r²SCAN predicts that Zr₄Sb₂O₁₃ (space group C2/c, #15) has a B0 of 176 GPa.

r²SCAN predicts that TiTaC₂ (space group R3̄m, #166) has a ρ_calc of 9.86 g/cm³, an energy relative to competing phases of 10 meV per atom, a crystal binding energy relative to isolated atoms of 7.86 eV atom⁻¹ and an electronic DOS g(EF) of 0.28 per eV per atom.

r²SCAN predicts that TaAs₂ (space group P2₁/c, #14) has a formation energy per atom of -0.1 eV atom⁻¹.

r²SCAN predicts that Nb₅TcO₁₅ (space group Cc, #9) has a mean atomic volume of 12 Å3/atom.

r²SCAN predicts that ordered CoGa₀.₅Al₀.₅ (space group P6̄m2, #187) has a ρ_calc of 7.16 g/cm³, a crystal binding energy relative to isolated atoms of 4.13 eV atom⁻¹ and an electronic DOS g(EF) of 0.387 per eV per atom.

r²SCAN gives YMo2N3 (space group P-3) a mean atomic volume of 12 Å3/atom.

r²SCAN gives Mn13Ir7 (space group P4/m) a magnetic moment per atom of 0.6 Bohr magnetons per atom.

r²SCAN gives Ba₄Ta₂O₉ (space group Pnma, #62) (ISPIN = 1) a mean atomic volume of 16 Å3/atom. In the lab, Ba4Ta2O9 (P63/m) shows a volume of 17.83 Å³/atom (diffraction).

r²SCAN gives Ti2Pt3Ag (space group Pbcm) a mean atomic volume of 16 Å3/atom.

r²SCAN predicts that FeGa4Al (space group I4/mcm) has a B0 of 88 GPa.

r²SCAN predicts that Th₁₁Os₁₄Ta₄B₂O₂₀ (space group I4/mmm, #139) has a formation energy per atom of -2.5 eV atom⁻¹.

r2SCAN+rVV10 predicts that AuSbTe₃ (space group P1, #1) has a magnetic moment per atom of 0.0 Bohr magnetons per atom.

r²SCAN gives Y8Si (space group P-1) a mean atomic volume of 31 Å3/atom.

r2SCAN+rVV10 predicts that PdTiS₂ (space group R3m, #160) has a magnetic moment per atom of 0.0 Bohr magnetons per atom.

r²SCAN gives the (210) surface of NbSe4 (space group P4/mcc) a surface energy per unit area of 0.1 J/m^2.

r²SCAN gives zinc-blende AgI a formation energy per atom of -0.3 eV atom⁻¹. Experiment gives it a formation enthalpy of -14.91 kcal/mol (zinc blende (γ)).

r²SCAN predicts that the (103) surface of FeCo4Ga3 (space group P4/mmm) has a work function Φ of 4.4 eV.

r²SCAN predicts that Sr₂Gd₂O₅ (space group R3̄m, #166) has a formation energy per atom of -3.4 eV atom⁻¹.

r2SCAN+rVV10 gives Zn₃O₂Te (space group P1, #1) a mean atomic volume of 17 Å3/atom.

r²SCAN gives a (110)-oriented full-Heusler ScPt₂Sn surface a work function Φ of 4.2 eV.

r2SCAN+DMFT at 600 K with a fixed double counting gives YMn₂Si₂C (space group P4/mmm, #123) (double counting: fixed, bands: r2scan, kelvin: 600) a DMFT magnetic-ion character of the band-edge states (lesser of the two edge values, 0 if there is no gap or a broad band defines it) of 0.00 %.

r²SCAN predicts that a (112̄3)-oriented Nb₂VMn₃ surface (space group R3̄m, #166) has a surface energy per unit area of 2.4 J/m^2.

HSE predicts that AlBPN (space group R3m, #160) has a calculated bandgap of 1.6 eV.

r²SCAN predicts that CrIr (space group P4/mmm, #123) has a maximum atomic magnetic moment μ_max of 2.63 μB, a magnetic polarization J of 0.00 T, an absolute spin polarisation at the Fermi level of 0.00 % and an energy of the lowest non-ferromagnetic order relative to the ferromagnetic state of -234.4 meV per magnetic atom.